{"formula": "MnGeF6", "sg": "P-1, #2", "xc": "evGW0@r2SCAN", "theoretical band gap [eV]": 7.31}
{"formula": "AgEu4As", "sg": "Cmmm, #65", "xc": "r2SCAN+D3(BJ)", "volume [Å³/atom]": 30.2}
{"formula": "Cr3WSb8", "sg": "P422", "xc": "HSE06 hybrid DFT", "magnetic moment [μB/atom]": 0.88}
{"formula": "Mg2SSe", "sg": "I-42d, #122", "case": "-1% biaxial strain in the (001) plane", "xc": "r2SCAN meta-GGA", "volume [Å³/atom]": 24.1}
{"formula": "SnZn2SiAs4", "sg": "I-42m, #121", "xc": "r2SCAN meta-GGA", "formation energy [eV/atom]": -0.26}
{"formula": "Li2Rb2TeSe", "sg": "Imma, #74", "xc": "r2SCAN meta-GGA", "lowest optical phonon at the zone centre (negative if imaginary) [cm⁻¹]": 55.11, "mean electronic relative permittivity": 3.932, "long-wavelength refractive index (mean over directions)": 1.983}
{"formula": "ZnInGaTe2S2", "sg": "P1", "xc": "PET-MAD-S 1.6 (machine-learned potential)", "volume [Å³/atom]": 27.2}
{"formula": "NiCoFe", "sg": "I4mm, #107", "xc": "DFT (PBEsol)", "volume [Å³/atom]": 10.7}
{"formula": "rubidium hexachlorotellurate(IV) (Rb2TeCl6)", "sg": "I4/m, #87", "experiment": "Rb2TeCl6 (Fm-3m): volume 29.77 Å³/atom (diffraction)", "xc": "vdW-DF3-opt1", "volume [Å³/atom]": 28.5}
{"formula": "CrTaAs2", "sg": "P-3m1", "xc": "SevenNet-0 (machine-learned potential)", "remark": "doubtful: it relaxed to a cell whose proportions differ from the given one's by over 8%", "elastic constant C44 [GPa]": 96.80, "highest zone-centre vibration of the computed cell [cm⁻¹]": 233.1, "Poisson's ratio (Hill average)": 0.342, "longitudinal speed of sound in a polycrystal [km/s]": 3.998, "transverse speed of sound in a polycrystal [km/s]": 1.958, "elastic Debye temperature [K]": 253.6}
{"formula": "AgAlO2", "sg": "P63/mmc", "case": "-1.5% biaxial strain in the (11-20) plane", "xc": "r2SCAN+D3(BJ)", "energy relative to the unstrained cell [meV/atom]": 7.251, "mean in-plane stress, positive in tension [GPa]": -7.312}
{"formula": "solid hydrogen peroxide (HO)", "sg": "P41212", "case": "at 4 GPa", "xc": "HSE06+D3", "change in volume [%]": -12.49}
{"formula": "SnZr2S2Se4", "sg": "P3m1, #156", "case": "+1.2% uniaxial strain along [11-20]", "xc": "HISS", "theoretical band gap [eV]": 1.22}
{"formula": "monoclinic sodium azide", "xc": "evGW@r2SCAN", "theoretical smallest direct gap [eV]": 8.925}
{"formula": "KHBr2", "sg": "R-3m", "case": "-3.6% uniaxial strain along [1-100], other dimensions held", "xc": "HSE06 hybrid DFT", "lowest optical phonon at the zone centre (negative if imaginary) [cm⁻¹]": 53.92}
{"formula": "calcium fluorotitanate (CaTiF6)", "sg": "Fm-3m, #225", "xc": "DFT (PBEsol)", "formation energy [eV/atom]": -3.66}
{"formula": "AlY2Si2", "sg": "Immm, #71", "case": "-1% biaxial strain in the (001) plane", "xc": "PET-OMAD-S (machine-learned potential)", "lowest optical phonon at the zone centre (negative if imaginary) [cm⁻¹]": 120.7}
{"formula": "ScGe2", "sg": "Cmcm", "case": "+2.4% uniaxial strain along [001]", "xc": "DFT (PBEsol)", "remark": "without LO-TO splitting", "highest zone-center phonon [cm-1]": 271}
{"formula": "ScSbO4", "sg": "Cmmm, #65", "case": "+0.8% uniaxial strain along [010]", "xc": "DFT (PBEsol)", "energy relative to the unstrained cell [meV/atom]": 0.532, "uniaxial stress, positive in tension [GPa]": 2.174}
{"formula": "MnPt2Ni2", "sg": "C2/m", "xc": "r2SCAN meta-GGA", "remark": "not the ground state", "volume [Å³/atom]": 13.3}
{"formula": "SnMgBr6", "sg": "R-3, #148", "case": "-3% biaxial strain in the (0001) plane", "xc": "r2SCAN meta-GGA", "lattice constant a [Å]": 6.450, "lattice constant c [Å]": 18.46, "density [g/cm³]": 4.662, "mean distance to the nearest neighbour [Å]": 2.638, "shortest distance from Sn to its first shell of neighbours [Å]": 2.632, "longest distance from Sn to its first shell of neighbours [Å]": 2.632}
{"formula": "Sn2Pb3S5", "sg": "Immm, #71", "xc": "PET-MAD-S 1.6 (machine-learned potential)", "volume [Å³/atom]": 26.0}
{"formula": "Zn3CdAs8", "sg": "P-3m1", "xc": "HSE06 hybrid DFT", "highest zone-centre vibration of the computed cell [cm⁻¹]": 213.1, "energy of mixing from CdAs2 and ZnAs2 in the P-3m1 structure [meV/atom]": 9.077}
{"formula": "V2K2Br5Cl", "sg": "Amm2, #38", "case": "on the lattice of Rb2V2Br5Cl", "xc": "PET-OMat-S (machine-learned potential)", "remark": "without LO-TO splitting", "highest zone-center phonon [cm-1]": 286}